DFT results

According to r²SCAN+U+rVV10, low-temperature chromium(III) iodide has a chromium site moment of 3.19 Bohr magnetons and an iodine site moment of -0.10 Bohr magnetons. Measurements on CrI3 (R-3) find an ordered moment of 3 μB (for Cr, 4 K, neutron powder diffraction).
At the DFT-r2SCAN level, Ga3RhY2 in Cm shows a real relative permittivity (n² − k²) at 633 nm of -2.1 and an imaginary part of the dielectric function at 633 nm of 18.
At the r²SCAN+rVV10 level, Ba8IrF2 in C2/m shows a plasma frequency ωp of 1.59 eV, an RMS Fermi velocity of 2.49 ×10⁵ m/s, a bulk resistivity × electron mean free path of 52.6 ×10⁻¹⁶ Ω m², a smallest principal plasma frequency of 1.21 eV, a max. plasma freq. of 2.09 eV and a product of bulk resistivity and mean free path (ρ0λ) along the optimal axis of 32.8 ×10⁻¹⁶ Ω m².
According to DFT-r2SCAN, Gd2CoAl4Ge2 in I4/mmm (remark: metallic, and in good metals electrons carry most of the heat) has a ratio of bulk modulus to shear modulus of 1.35, a longitudinal wave velocity of 5.55 km/s, a shear sound velocity of 3.39 km/s, a mean acoustic wave velocity of 3.74 km/s, a ΘD of 421 K and an amorphous limit of the lattice thermal conductivity of 0.98 W/m·K.
At the r²SCAN+rVV10 shifted to the HSE06 gap level, C15H13NO3 in P-1 shows a long-wavelength index of refraction of 1.86, an optical dielectric constant of 3.46, a real refractive index (589 nm) of 1.97, a birefringence in the long-wavelength limit of 0.542, a birefringence at 589 nm of 0.713 and an E_onset (direct absorption, α = 1/μm) of 2.56 eV.
According to DFT-r2SCAN, LaY4S6 in Cmcm has an interband ε2 at 0.5 eV of 29, an interband ε2 at 0.75 eV of 12, an interband ε2 at 1 eV of 7.5, an interband ε2 at 1.25 eV of 4.5, an interband ε2 at 1.5 eV of 5.7 and an interband ε2 at 2 eV of 2.8.
At the r²SCAN+rVV10 level, PdSb2Y2 in P63mc shows a real relative permittivity (n² − k²) at 633 nm of 7.0 and an imaginary part of the dielectric function at 633 nm of 18.
At the DFT-r2SCAN level, GePt5 in P-1 shows a Bader partial charge averaged over Pt sites of -0.17 e and a Bader partial charge averaged over Ge sites of 0.87 e.